DFT results

| Formula | Space group | System | Method | Remark | Result | measured |
|---|---|---|---|---|---|---|
| CSi7 | I-42m | - | DFT (r2SCAN) | - | polycrystalline shear modulus in the Voigt-Reuss-Hill approximation 85.09 GPa; polycrystalline Young's modulus (Hill) 205.5 GPa; c11 201.9 GPa; c12 74.11 GPa; c13 75.25 GPa | - |
| ordered InP0.25As0.75 | P3m1 | - | PET-OMat-S (machine-learned potential) | - | polycrystalline shear modulus in the Voigt-Reuss-Hill approximation 26.20 GPa; polycrystalline Young's modulus (Hill) 66.83 GPa; c11 86.36 GPa; c12 35.95 GPa; c13 24.99 GPa; c33 101.9 GPa | - |
| WMoRh3Al7 | P312 | - | MACE-MPA-0 (machine-learned potential) | - | polycrystalline shear modulus in the Voigt-Reuss-Hill approximation 65.64 GPa; polycrystalline Young's modulus (Hill) 173.0 GPa; c11 236.9 GPa; c12 129.5 GPa; c13 106.0 GPa; c33 270.7 GPa | - |
| ordered MgSe0.2Te0.8 | R3m | - | MACE-MPA-0 (machine-learned potential) | - | polycrystalline shear modulus in the Voigt-Reuss-Hill approximation 12.91 GPa; polycrystalline Young's modulus (Hill) 34.89 GPa; c11 60.04 GPa; c12 30.41 GPa; c13 26.26 GPa; c33 65.74 GPa | - |
| ordered Hf0.5Ti0.5Si2 | Amm2 | - | PET-OMAD-S (machine-learned potential) | - | polycrystalline shear modulus in the Voigt-Reuss-Hill approximation 94.47 GPa; polycrystalline Young's modulus (Hill) 229.1 GPa | - |
| ordered Sr0.5Ca0.5O | R-3m | at 4 GPa | DFT (PBE) | - | polycrystalline shear modulus in the Voigt-Reuss-Hill approximation 67.83 GPa; polycrystalline Young's modulus (Hill) 169.0 GPa; c11 195.7 GPa; c12 65.60 GPa; c13 68.65 GPa | - |
| Ga5AlN6 | R3 | - | GFN1-xTB (tight binding) | - | polycrystalline shear modulus in the Voigt-Reuss-Hill approximation 51.98 GPa; polycrystalline Young's modulus (Hill) 132.4 GPa; c11 174.2 GPa; c12 64.72 GPa; c13 50.31 GPa; c33 199.1 GPa | - |
| wurtzite aluminum arsenide | - | - | DFT (PBEsol) | - | polycrystalline shear modulus in the Voigt-Reuss-Hill approximation 37.84 GPa; polycrystalline Young's modulus (Hill) 96.67 GPa; c11 128.2 GPa; c12 50.61 GPa; c13 36.72 GPa | AlAs (F-43m): shear modulus = 44 GPa, Young's modulus = 116 GPa |
| ordered Mg0.25Cd0.5Zn0.25O | P3m1 | - | DFT (PBEsol) | - | polycrystalline shear modulus in the Voigt-Reuss-Hill approximation 24.87 GPa; polycrystalline Young's modulus (Hill) 69.46 GPa; c11 140.0 GPa; c12 87.54 GPa; c13 94.54 GPa; c33 189.7 GPa | - |
| TiSiO4 | Fmmm | - | SevenNet-0 (machine-learned potential) | - | polycrystalline shear modulus in the Voigt-Reuss-Hill approximation 19.23 GPa; polycrystalline Young's modulus (Hill) 54.16 GPa; polycrystalline Poisson's ratio ν (Hill average) 0.408; longitudinal wave velocity of the polycrystalline aggregate 8.305 km s⁻¹; shear sound speed (polycrystalline) 3.271 km s⁻¹; Debye temperature Θ_D from the average sound velocity 396.6 K | - |
| MgZn5O6 | P3m1 | - | DFT (PBEsol) | - | polycrystalline shear modulus in the Voigt-Reuss-Hill approximation 41.32 GPa; polycrystalline Young's modulus (Hill) 112.9 GPa; c11 201.1 GPa; c12 119.9 GPa; c13 104.7 GPa | - |
| CoPt2Cu2 | R3m | - | EAM (force field) | - | polycrystalline shear modulus in the Voigt-Reuss-Hill approximation 49.78 GPa; polycrystalline Young's modulus (Hill) 136.5 GPa; c11 274.6 GPa; c12 153.3 GPa; c13 118.9 GPa; c33 263.9 GPa | - |
| AlBNP | P3m1 | - | DFT (PBE) | - | polycrystalline shear modulus in the Voigt-Reuss-Hill approximation 115.2 GPa; polycrystalline Young's modulus (Hill) 280.1 GPa; c11 359.8 GPa; c12 77.97 GPa; c13 55.08 GPa | - |
| MnPb3Se2Te2 | Pm | - | SevenNet-0 (machine-learned potential) | not the ground state | polycrystalline shear modulus in the Voigt-Reuss-Hill approximation 14.85 GPa; polycrystalline Young's modulus (Hill) 38.86 GPa; polycrystalline Poisson's ratio ν (Hill average) 0.308; longitudinal wave velocity of the polycrystalline aggregate 2.745 km s⁻¹; shear sound speed (polycrystalline) 1.445 km s⁻¹; Debye temperature Θ_D from the average sound velocity 151.8 K | - |
| TiBiAl2O6 | R3 | - | PET-OMat-S (machine-learned potential) | - | polycrystalline shear modulus in the Voigt-Reuss-Hill approximation 79.27 GPa; polycrystalline Young's modulus (Hill) 204.4 GPa; c11 315.3 GPa; c12 144.8 GPa; c13 81.20 GPa; c33 242.3 GPa | - |
| In2BSb3 | Imm2 | - | PET-OMat-S (machine-learned potential) | - | polycrystalline shear modulus in the Voigt-Reuss-Hill approximation 26.11 GPa; polycrystalline Young's modulus (Hill) 66.42 GPa; polycrystalline Poisson's ratio ν (Hill average) 0.272; empirically predicted hardness H_V 3.943 GPa; longitudinal wave velocity of the polycrystalline aggregate 3.825 km s⁻¹; shear sound speed (polycrystalline) 2.141 km s⁻¹ | - |
| ordered ZnS0.5Se0.375Te0.125 | P3m1 | - | Stillinger-Weber (force field) | - | polycrystalline shear modulus in the Voigt-Reuss-Hill approximation 33.84 GPa; polycrystalline Young's modulus (Hill) 90.30 GPa; c11 148.9 GPa; c12 74.11 GPa; c13 61.44 GPa; c33 130.2 GPa | - |
| TaNbCo4 | R-3m | - | MACE-MPA-0 (machine-learned potential) | - | polycrystalline shear modulus in the Voigt-Reuss-Hill approximation 75.85 GPa; polycrystalline Young's modulus (Hill) 205.8 GPa; c11 343.7 GPa; c12 188.9 GPa; c13 183.2 GPa; c33 350.9 GPa | - |
| In2BAsSb2 | P3m1 | - | PET-OMat-S (machine-learned potential) | - | polycrystalline shear modulus in the Voigt-Reuss-Hill approximation 21.69 GPa; polycrystalline Young's modulus (Hill) 56.59 GPa; c11 70.89 GPa; c12 31.32 GPa; c13 31.49 GPa; c33 112.4 GPa | - |
| NbRu2Co | P4/mmm | - | MACE-MPA-0 (machine-learned potential) | - | polycrystalline shear modulus in the Voigt-Reuss-Hill approximation 93.39 GPa; polycrystalline Young's modulus (Hill) 249.5 GPa; c11 326.1 GPa; c12 198.2 GPa; c13 218.9 GPa; c33 359.4 GPa | - |
| Zr3TiZnAl3 | Pm | - | PET-OMat-S (machine-learned potential) | - | polycrystalline shear modulus in the Voigt-Reuss-Hill approximation 47.33 GPa; polycrystalline Young's modulus (Hill) 122.7 GPa | - |
| ordered KTa0.5Nb0.5O3 | Fm-3m | - | MACE-MPA-0 (machine-learned potential) | - | polycrystalline shear modulus in the Voigt-Reuss-Hill approximation 107.3 GPa; polycrystalline Young's modulus (Hill) 265.1 GPa; structural energy difference relative to the Amm2 form 0.82 meV atom⁻¹; polycrystalline Poisson's ratio ν (Hill average) 0.235; longitudinal wave velocity of the polycrystalline aggregate 7.421 km s⁻¹; shear sound speed (polycrystalline) 4.367 km s⁻¹ | - |
| L21 MnCo2Ge | - | - | PET-OMat-S (machine-learned potential) | - | polycrystalline shear modulus in the Voigt-Reuss-Hill approximation 89.85 GPa; polycrystalline Young's modulus (Hill) 234.5 GPa; c11 270.6 GPa; c12 165.5 GPa; c44 128.7 GPa; polycrystalline Poisson's ratio ν (Hill average) 0.305 | - |
| RuCu2Al | R-3m | - | PET-OMat-S (machine-learned potential) | - | polycrystalline shear modulus in the Voigt-Reuss-Hill approximation 44.00 GPa; polycrystalline Young's modulus (Hill) 121.3 GPa; c11 283.3 GPa; c12 126.4 GPa; c13 88.26 GPa; c33 328.9 GPa | - |
| TaW | Cmmm | - | PET-MAD-S 1.6 (machine-learned potential) | - | polycrystalline shear modulus in the Voigt-Reuss-Hill approximation 70.39 GPa; polycrystalline Young's modulus (Hill) 188.0 GPa; polycrystalline Poisson's ratio ν (Hill average) 0.336; longitudinal wave velocity of the polycrystalline aggregate 3.980 km s⁻¹; shear sound speed (polycrystalline) 1.980 km s⁻¹; Debye temperature Θ_D from the average sound velocity 257.9 K | - |
| WGeO4 | Cmmm | - | PET-MAD-S 1.6 (machine-learned potential) | - | polycrystalline shear modulus in the Voigt-Reuss-Hill approximation 142.2 GPa; polycrystalline Young's modulus (Hill) 361.8 GPa; polycrystalline Poisson's ratio ν (Hill average) 0.272; longitudinal wave velocity of the polycrystalline aggregate 7.228 km s⁻¹; shear sound speed (polycrystalline) 4.043 km s⁻¹; Debye temperature Θ_D from the average sound velocity 617.9 K | - |
| YGaO3 | P63cm | on the lattice of ScGaO3 | SevenNet-l3i5 (machine-learned potential) | - | polycrystalline shear modulus in the Voigt-Reuss-Hill approximation 66.55 GPa; polycrystalline Young's modulus (Hill) 183.1 GPa; c11 289.1 GPa; c12 203.6 GPa; c13 208.7 GPa; c33 435.2 GPa | - |
| gallium nitride (GaN) | - | - | DFT (PBEsol) | - | polycrystalline shear modulus in the Voigt-Reuss-Hill approximation 106.7 GPa; polycrystalline Young's modulus (Hill) 269.3 GPa; c11 343.0 GPa; c12 127.5 GPa; c13 93.18 GPa | shear modulus = 123 GPa (isotropic average of measured elastic constants), Young's modulus = 294 GPa, C11 = 360.7 GPa (wurtzite, 0 K, antenna-transmission acoustic resonance), C12 = 141 GPa (wurtzite, 300 K), C13 = 106 GPa (single crystal, 300 K) |
| ordered GaP0.5Sb0.5 | P-4m2 | cell parameters taken from In2PSb | SevenNet-0 (machine-learned potential) | - | polycrystalline shear modulus in the Voigt-Reuss-Hill approximation 13.86 GPa; polycrystalline Young's modulus (Hill) 27.24 GPa; c11 28.51 GPa; c12 1.08 GPa; c13 -0.45 GPa; c33 22.38 GPa | - |
| TaCu5 | R-3c | - | MACE-MPA-0 (machine-learned potential) | - | polycrystalline shear modulus in the Voigt-Reuss-Hill approximation 41.53 GPa; polycrystalline Young's modulus (Hill) 114.5 GPa; c11 246.0 GPa; c12 154.7 GPa; c13 99.58 GPa; c33 222.6 GPa | - |
| Bi2SeTe2 | R3m | - | PBE+D3(BJ) | - | polycrystalline shear modulus in the Voigt-Reuss-Hill approximation 23.93 GPa; polycrystalline Young's modulus (Hill) 59.75 GPa; c11 78.55 GPa; c12 21.16 GPa; c13 27.93 GPa | - |
| LuGa2AlO6 | R3 | - | SevenNet-0 (machine-learned potential) | - | polycrystalline shear modulus in the Voigt-Reuss-Hill approximation 76.26 GPa; polycrystalline Young's modulus (Hill) 200.6 GPa; c11 323.9 GPa; c12 160.0 GPa; c13 106.8 GPa; c33 259.5 GPa | - |